Computed values

At the DFT-r2SCAN level, Sc4PdPt3 [P4/mmm] shows an energy of formation of -1.22 eV/atom.
According to r2SCAN+U+rVV10, Rb3Cr2Cl7 [I4/mmm] has an energy of formation of -1.83 eV/atom.
According to DFT-r2SCAN, Na$_3$Np$_3$HfS$_8$ [#166] has an energy of formation of -1.91 eV/atom.
At the r2SCAN+rVV10 level, C$_7$H$_7$NS$_5$ [#14] shows an energy of formation of 0.08 eV/atom.
According to DFT-r2SCAN, sodium scandium diphosphate [#14] has an energy of formation of -2.84 eV/atom.
At the r2SCAN+rVV10 level, Y$_4$SiTe$_3$ [#65] shows an energy of formation of -1.49 eV/atom.
According to r2SCAN+rVV10, C$_6$H$_8$CdN$_{10}$S$_2$ [#14] has an energy of formation of 0.05 eV/atom.
At the DFT-r2SCAN level, V$_2$Sn [#139] shows an energy of formation of -0.17 eV/atom.
According to DFT-r2SCAN, Nb$_2$CrFe$_3$ [#194] has an energy of formation of 0.02 eV/atom.
According to DFT-r2SCAN, NiPt [Pmma] has an energy of formation of -0.09 eV/atom. In the lab, NiPt (P4/mmm) shows a formation enthalpy of -19 kJ/mol (298 K, calorimetry).
At the DFT-r2SCAN level, Cs$_4$UO$_2$(PO$_4$)$_2$ [#137] shows an energy of formation of -2.67 eV/atom.
According to DFT-r2SCAN, Y$_8$AsP$_3$S$_4$ [#166] has an energy of formation of -2.12 eV/atom.
At the DFT-r2SCAN level, Ca2Au3GaGe4 [P-4m2] shows an energy of formation of -0.44 eV/atom.
According to DFT-r2SCAN, Y2Au2In3 [C2/m] has an energy of formation of -0.69 eV/atom.
According to DFT-r2SCAN, Pr6Fe13Cd [I4/mcm] has an energy of formation of 0.00 eV/atom.
At the DFT-r2SCAN level, La16Mg3Ni4Al [R3m] shows an energy of formation of -0.19 eV/atom.
At the DFT-r2SCAN level, MgIrCuAl [#216] shows an energy of formation of -0.49 eV/atom.
At the r2SCAN+U level, RbBe2UCl8 [R-3] shows an energy of formation of -1.94 eV/atom.
At the DFT-r2SCAN level, BaZnAlGe$_2$ [#119] shows an energy of formation of -0.42 eV/atom.
According to DFT-r2SCAN, Mg$_2$NiCu [#225] has an energy of formation of -0.07 eV/atom.
According to DFT-r2SCAN, VCu$_6$Zn$_5$ [#65] has an energy of formation of -0.04 eV/atom.
According to DFT-r2SCAN, La$_2$ONCl [#12] has an energy of formation of -2.69 eV/atom.
According to DFT-r2SCAN, Ac3Al4Sn2 [C2/m] has an energy of formation of -0.61 eV/atom.
According to DFT-r2SCAN, Ti$_4$IrZn [#123] has an energy of formation of -0.48 eV/atom.
At the DFT-r2SCAN level, AgMg(SeO$_3$)$_2$ [#12] shows an energy of formation of -1.12 eV/atom.
According to DFT-r2SCAN, ZnGa$_5$Bi [#123] has an energy of formation of 0.16 eV/atom.
At the DFT-r2SCAN level, ScGe [Immm] shows an energy of formation of -0.78 eV/atom.
At the DFT-r2SCAN level, SrMg$_5$Sn$_2$ [#71] shows an energy of formation of -0.30 eV/atom.
At the DFT-r2SCAN level, Pm2Be2GeO7 [P-421m] shows an energy of formation of -3.09 eV/atom.
According to r2SCAN+rVV10, chromium trioxide [#38] has an energy of formation of -1.60 eV/atom. Measurements on CrO3 (Ama2) find a formation enthalpy of -1.5 eV/atom (298 K).
At the r2SCAN+rVV10 level, CsNaZnTe$_2$ [#15] shows an energy of formation of -0.96 eV/atom.
According to DFT-r2SCAN, YMgFe4 [F-43m] has an energy of formation of 0.07 eV/atom.